* ZnCdO2 (space group Cm): HSE computed electronic band gap 1.61 eV
* Pt3Ag2(110) slab (space group I4/mmm), 7.8 Å thick film: TASK N(E) within ~0.2 eV of EF 0.747 states/eV per atom
* MnP-type nickel monosilicide(001) slab (space group Pnma), 13.8 Å thick film: GGA-PBEsol work function 4.48 eV; vs lab value: NiSi (Pnma): work function 4.82 eV
* CdZnTe2(110) slab (space group Pmc2_1), 7.7 Å thick film: SOGGA computed direct band gap 1.583 eV
* PbSnO3 (lead metastannate) (space group C2/m): WC computed electronic band gap 1.88 eV; vs lab value: PbSnO3 (Fd-3m): band gap 2.8 eV (powder, UV-vis diffuse reflectance)
* Zr2ZnN(11-20) slab (space group R-3m), 8.1 Å thick film: GGA-PBEsol γ_surf 2.01 J/m²
* Cs4CrSe3S (space group Cm): r²SCAN (remark: doubtful) hole effective mass (harmonic mean over directions) 4.186 m₀
* WMo2S5Te (space group P3m1), point defect Sb_Te, 1-in-7 replacement: vdW-DF2 (remark: doubtful: it includes the strain energy of another functional's geometry) substitution energy 0.76 eV